First-principles data

- Ga4Cu2Fe in I4/mmm, -1% (100) biaxial strain: MACE-MPA-0 (machine-learned potential) E_strain 1.864 meV per atom, average in-plane normal stress (+ tensile, − compressive) -2.109 GPa
- magnesium orthogermanate (Mg2GeO4) in Imma: HSE calculated E_gap 4.9 eV [lab value: Mg2GeO4 (spinel, Fd-3m): optical gap = 5.1 eV (film, spectroscopic ellipsometry)]
- Al3RhRu3Nb in Amm2: BLYP DOS near EF (about ±0.2 eV) 0.336 states/eV per atom
- InAuSb2 in P4mm: HSE softest optical mode frequency at q = 0 (negative if unstable) 19.51 cm^-1
- TlK2RbI4 in P2/m: HSE bulk modulus 11 GPa
- In3GaAs4 in P-4m2, +0.75% biaxial strain in the (110) plane: HSE calculated E_gap 0.5 eV [lab value: unstrained In3GaAs4 (alloy, F-43m): band gap = 0.57 eV (13 K, photoluminescence)]
- carborundum (SiC) in P3m1, -1.5% (11-20) biaxial strain: HSEsol softest optical mode frequency at q = 0 (negative if unstable) 169.7 cm^-1
- GeSn4C in Cm, 3 GPa: r²SCAN DOS near EF (about ±0.2 eV) 0.117 states/eV per atom
- SnHgCu2TeSe3 in Cm: MACE-MPA-0 (machine-learned potential) ΔHf -0.3 eV per atom
- NbLaBa2O6 in R-3: HISS+SOC calculated E_gap 5.4 eV
- Ca3SiO in Imma, +2% (001) biaxial strain: GGA-PBEsol (remark: without LO-TO splitting) ω_max(Γ) 377 cm^-1
- tetragonal zircon bismuth orthovanadate in I41/amd, -0.8% (001) biaxial strain: GGA-PBEsol (remark: without LO-TO splitting) ω_max(Γ) 869 cm^-1 [lab value: unstrained BiVO4 (I41/amd): highest zone-centre phonon = 858 cm⁻¹ (Raman)]
- ordered Mo0.25W0.75N in Amm2: r²SCAN DOS near EF (about ±0.2 eV) 0.496 states/eV per atom
- magnesium gallium oxide (MgGa2O4) in Cmcm, with the lattice vectors of MgAl2O4: HSE calculated E_gap 5.8 eV
- Sn2ZrS5Se in P3m1, with the lattice vectors of TiSn2S5Se: rVV10 softest optical mode frequency at q = 0 (negative if unstable) 25.64 cm^-1
- ordered MgSn0.5Si0.5N2 in I-42m, uniaxial strain ∥ [100]: -3%: r²SCAN static dielectric constant 9